Compound	Space group	Case	experimental value	Functional	net magnetic moment μ [μB/atom]
TiAu	Pm-3m, No. 221	on the lattice of TiPd	-	PBEsol	0.15
NiFe	Fd-3m, No. 227	-	Fe0.5Ni0.5 (alloy, Fm-3m): saturation moment per atom 1.69 μB (experimental value quoted from Swartzendruber et al.)	r2SCAN	1.80